Simulation summary

[r²SCAN] ThTc2Si2 [I4/mmm]: lattice constant a = 4.285 Å, lattice constant c = 9.688 Å, density = 9.036 g/cm³, mean distance to the nearest neighbour = 2.582 Å
[HSE06@PBE] triclinic CsSrBr3 [P1, triclinic]: theoretical band gap = 5.27 eV
[HSE06@PBE] griceite (LiF), -0.8% uniaxial strain along [001]: theoretical smallest direct gap = 11.50 eV [expt.: unstrained LiF (Fm-3m): band gap = 13.7 eV (single crystal, direct)]
[PBE] orthorhombic ZnSnCSe [I212121, orthorhombic], -0.75% uniaxial strain along [010]: volume = 19.9 Å³/atom
[LDA] MoReSe4, two-dimensional structure, +1.6% uniaxial strain in its plane, at right angles to a shortest lattice vector, other dimensions held: work function = 4.66 eV
[LDA] Sn2Ge3Se4Te [I4mm] (remark: doubtful: the gap is so narrow that the bands may be crossed or inverted): theoretical band gap = 0.10 eV
[PBE] ScSn3Si4 [Pm-3m], on the lattice of ScSn3As4: bulk modulus = 50 GPa
[PET-OMAD-S (machine-learned potential)] 2H-SiC [P63mc]: bulk modulus = 213 GPa [expt.: SiC (3C, F-43m): bulk modulus = 227 GPa (Raman)]
[PBEsol] orthorhombic ZrSiCSn [Pmn21, orthorhombic]: density of states within about 0.2 eV of the Fermi level = 0.561 states/eV per atom
[Stillinger-Weber (force field)] rhombohedral Hg2Zn5S6Te [R3m, rhombohedral], +1% biaxial strain in the (0001) plane: volume = 22.8 Å³/atom
[PBE] Mo2SiGe3 [Pm], at 10 GPa: density of states within about 0.4 eV of the Fermi level = 0.128 states/eV per atom
[PBEsol] CdMg4O5 [I-4m2], +1.6% biaxial strain in the (001) plane (remark: doubtful): hole mass (harmonic mean over directions) = 1.451 m_e
[SCAN] tetragonal Ba2RuPbO6 [P4/mmm, tetragonal] (remark: doubtful: it includes the strain energy of another functional's geometry): formation energy = -1.99 eV/atom
[PBE+D3(BJ)] trigonal Sn2SeTe3 [P3m1, trigonal]: density of states within about 0.2 eV of the Fermi level = 0.538 states/eV per atom
[AM05] alpha-Sr: volume = 53.3 Å³/atom [expt.: volume = 56.32 Å³/atom (diffraction)]
[SevenNet-0 (machine-learned potential)] rhombohedral KAsO2 [R-3m, rhombohedral]: lowest optical phonon at the zone centre (negative if imaginary) = -301.4 cm⁻¹